Calculated properties

Compound  Space group  Case  Method  Remark  Result  experiment
tetragonal Cs2PtH4  P4_2/mnm, tetragonal  -  vdW-DF3-opt1  -  computed E_gap 3.20 eV  -
tetragonal ordered W0.5Mo0.5Pt  P4/mmm, tetragonal  neutral Mo vacancy (VMo), 32 atoms per supercell, pure elements as reference  DFT (PBEsol)  -  defect formation energy 1.80 eV  -
tetragonal Pb2Ca2SbBiS  I4mm, tetragonal  -  MACE-MPA-0 (machine-learned potential)  -  cell volume per atom 33.1 Å³ per atom  -
V3Fe  Pm-3n  -  DFT (r2SCAN)  -  density of states within about 0.4 eV of the Fermi energy 0.780 states/eV per atom  -
cubic TiAuCuIn  F-43m, cubic  -  MACE-MPA-0 (machine-learned potential)  -  cell volume per atom 17.0 Å³ per atom  -
tetragonal Ti5Rh  P4/mmm, tetragonal  Ti-site W (WTi) (next to 1 Rh and 12 Ti), substituted fraction x = 1/20  DFT-LDA  doubtful: it includes the strain energy of another functional's geometry  energy of substitution 0.03 eV  -
cubic MgMnAu2  Fm-3m, cubic  -  PET-OMat-S (machine-learned potential)  -  cell volume per atom 17.1 Å³ per atom  -
orthorhombic Ca8Pd6CuAg  Fmm2, orthorhombic  -  PET-OMAD-S (machine-learned potential)  -  cell volume per atom 22.9 Å³ per atom  -
tetragonal ZrAlMoN3  I4mm, tetragonal  (110) slab, 4.3 Å thin film  DFT (r2SCAN)  doubtful  density of states within about 0.2 eV of the Fermi energy 0.614 states/eV per atom  -
BaAg2InSe4  I-42m  neutral Ba vacancy, 32-atom cell, from the pure elements  PET-OMAD-S (machine-learned potential)  -  defect formation energy 5.94 eV  -
monoclinic Na2CuF4  P2_1/c, monoclinic  (010) slab, 13.8 Å thin film  DFT-LDA  -  CBM depth below vacuum 4.85 eV  -
rhombohedral Cs2Cu3SnF12  R-3m, rhombohedral  -  DFT (r2SCAN)  not the ground state  a-axis length 7.099 angstrom; c lattice constant 20.41 angstrom  a = 7.132, c = 20.367 Å (rhombohedral kagome, 300 K, hexagonal setting, synchrotron X-ray powder diffraction)